First-principles data

LDA run on SrTiO3 (#38), -1.5% uniaxial deformation along [001] (remark: doubtful) finished: cell volume per atom = 11 Å³ per atom [measured: unstrained SrTiO3 (Pm-3m): volume = 11.85 Å³/atom (diffraction)]
GGA-PBE run on SrNbO3 (#140) finished: cell volume per atom = 13 Å³ per atom [measured: SrNbO3 (Pnma): volume = 13.07 Å³/atom (diffraction)]
MACE-MPA-0 (machine-learned potential) run on Nb6CN2 (#162), P-31m ordered phase, 67% dissimilar pairs finished: cell volume per atom = 14 Å³ per atom
r²SCAN run on SnSi2 (I4/mmm), -2.25% biaxial strain in the (110) plane finished: cell volume per atom = 19 Å³ per atom
PW91 run on GaP finished: cell volume per atom = 21 Å³ per atom [measured: volume = 20.24 Å³/atom (diffraction)]
EAM (force field) run on AgCu2Al (#160), P = 6 GPa finished: cell volume per atom = 14 Å³ per atom
GFN1-xTB (tight binding) run on In3P2As (#156) finished: cell volume per atom = 27 Å³ per atom
GGA-PBE run on ZrMo5N6 (#12) finished: cell volume per atom = 11 Å³ per atom
PET-OMat-S+D3(BJ) (machine-learned potential) run on Sn3Ge3Si6N16 (#1), -0.75% equibiaxial strain in (010) finished: cell volume per atom = 12 Å³ per atom
GFN1-xTB (tight binding) run on Sn4Ge7Si (#156) finished: cell volume per atom = 27 Å³ per atom
MACE-MPA-0 (machine-learned potential) run on TiSiO4 (#3), -1.5% equibiaxial strain in (100) finished: cell volume per atom = 16 Å³ per atom
GGA-PBE run on TaVO5 (#129) finished: cell volume per atom = 14 Å³ per atom [measured: TaVO5 (Pnma): volume = 16.19 Å³/atom (diffraction)]